First-principles data

Crystal & Symmetry & System & Theory & Remark & Result & observed \\
\hline
β-divanadium pentoxide & - & - & DFT (LDA) & - & volume per atom 10.8 Å3/atom & V2O5 (Pmmn): volume 12.80 Å³/atom (292 K, diffraction) \\
Sc$_4$PtIr$_3$ & No. 139 & - & PET-OMat-S (machine-learned potential) & - & Voigt–Reuss–Hill shear modulus 55.57 GPa; polycrystalline Young's modulus (Hill) 148.8 GPa; C$_{11}$ 230.9 GPa; C$_{12}$ 98.51 GPa; C$_{13}$ 131.2 GPa; C$_{33}$ 196.4 GPa & - \\
ScInZn$_2$Rh$_2$O$_8$ & No. 12 & - & DFT-r2SCAN & - & ΔH$_f$ -1.81 eV atom⁻¹ & - \\
Hf2ZnCu & P4/mmm & - & DFT-HSE06 & doubtful: it includes the strain energy of another functional's geometry & ΔH$_f$ -0.09 eV atom⁻¹ & - \\
BeCd$_2$HgTe$_4$ & No. 121 & - & DFT (LDA) & - & C$_{33}$ 66.91 GPa; C$_{44}$ 26.07 GPa; highest Gamma-point phonon wavenumber of the calculated cell 447.9 cm-1; mixing enthalpy with respect to I-42m BeCd$_3$Te$_4$ and I-42m BeHg$_3$Te$_4$ 0.189 meV/atom; ν$_{VRH}$ 0.328; speed of sound (longitudinal, polycrystalline) 3.402 km/s & - \\
indium(II) telluride & No. 225 & -2% strain applied along the [111] axis & CHGNet 0.3.0 (machine-learned potential) & - & energy relative to the unstrained structure 0.000 meV/atom; applied uniaxial stress (σ > 0 for tension) 0.002 GPa & - \\
Ir$_3$Ga$_2$Al & No. 123 & +0.75% (001) biaxial strain & DFT-HSE06 & - & volume per atom 13.7 Å3/atom & - \\
PdTe$_5$ & No. 10 & - & DFT-PBEsol & - & calculated band-gap energy 0.00 eV & - \\
Pt4AgCu5 & Pmmm & - & EAM (force field) & - & compression modulus 156 GPa & - \\
LaCoH6 & R-3m & - & DFT-PBEsol & - & C$_{33}$ 120.5 GPa; C$_{44}$ 45.90 GPa; ν$_{VRH}$ 0.229; speed of sound (longitudinal, polycrystalline) 5.249 km/s; shear sound speed (polycrystalline) 3.114 km/s; elastic-constant Debye temperature T$_D$ 513.3 K & - \\
Ba$_2$MnO$_3$ & No. 71 & using the Sr$_2$MnO$_3$ cell parameters & HSEsol & - & magnetic moment per atom 0.52 Bohr magnetons per atom & - \\
Mo2In3Sb & Fmm2 & - & DFT-PBEsol & - & elastic-constant Debye temperature T$_D$ 299.9 K & - \\
Co9Al2Ga & Immm & - & DFT-r2SCAN & - & compression modulus 185 GPa & - \\
Ba$_2$CdSe$_2$F$_2$ & No. 115 & - & DFT-r2SCAN & - & ΔH$_f$ -2.70 eV atom⁻¹ & - \\
ZrV5Au2 & P-4m2 & - & PET-OMat-S (machine-learned potential) & - & Voigt–Reuss–Hill shear modulus 48.73 GPa; polycrystalline Young's modulus (Hill) 132.2 GPa; highest Gamma-point phonon wavenumber of the calculated cell 295.2 cm-1; mixing enthalpy with respect to Pm-3n V$_3$Au and Pm-3n Zr$_3$Au 71.92 meV/atom; ν$_{VRH}$ 0.357; speed of sound (longitudinal, polycrystalline) 4.716 km/s & - \\
scheelite-type ScVO4 & I41/a & +2% biaxial strain in the (110) plane, other dimensions held & PET-OMAD-S (machine-learned potential) & - & energy relative to the unstrained structure 8.494 meV/atom; average in-plane normal stress (+ tensile, − compressive) 6.308 GPa & - \\